DFT results

Q: What does PBE+D3(BJ) give for MgSnO2 (space group P4mm)?
A: The calculated minimum direct band gap is 1.929 eV.

Q: What does PBE+D3(BJ) give for Mo3WSe8 (space group Imm2) (+1.2% biaxial strain in the (010) plane)?
A: The calculated minimum direct band gap is 1.226 eV.

Q: What does HSE06@PBE give for In2GaAlN4 (space group Pc) (-1.6% biaxial strain in the (001) plane)?
A: The calculated minimum direct band gap is 2.086 eV.

Task: estimate the PBE result for In3AlO6 (space group R3).
Answer: calculated minimum direct band gap 1.476 eV

Task: estimate the PBEsol result for SrHfO3 (space group P4/mbm).
Answer: calculated minimum direct band gap 3.728 eV
In experiments on SrHfO3 (Pnma), the band gap is 6.1 eV (film, spectroscopic ellipsometry).

Q: What does GW (G0W0 from PBE) give for YSc2GaN4 (space group I4/mmm)?
A: The calculated minimum direct band gap is 1.348 eV.

Q: What does LDA give for MgGaAlO4 (space group Imma)?
A: The calculated minimum direct band gap is 3.527 eV.

Task: estimate the HSE06@PBE result for Na2TaNbO6 (space group R3) (-1% biaxial strain in the (0001) plane).
Answer: calculated minimum direct band gap 4.781 eV

Task: estimate the HSEsol result for InGaZnO4 (space group R3m) (-1% biaxial strain in the (0001) plane).
Answer: calculated minimum direct band gap 2.894 eV
Experimentally, unstrained InGaZnO4 (R-3m) has a band gap of 3.5 eV (single crystal).

Task: estimate the r²SCAN result for Ga5P2As3 (space group Imm2).
Answer: calculated minimum direct band gap 1.443 eV
As measured, GaAs0.6P0.4 (alloy, F-43m) has a band gap of 1.91 eV (300 K).

Task: estimate the PBE0 result for 4H-Si.
Answer: calculated minimum direct band gap 2.695 eV
In the lab, Si (Fd-3m) shows a smallest direct gap of 3.4 eV (298 K, at Γ).

Task: estimate the r²SCAN result for chalcopyrite MgSiAs2 (space group I-42d).
Answer: calculated minimum direct band gap 1.522 eV
Measurements on MgSiAs2 (I-42d) find an optical gap of 1.83 eV (at an unstated temperature).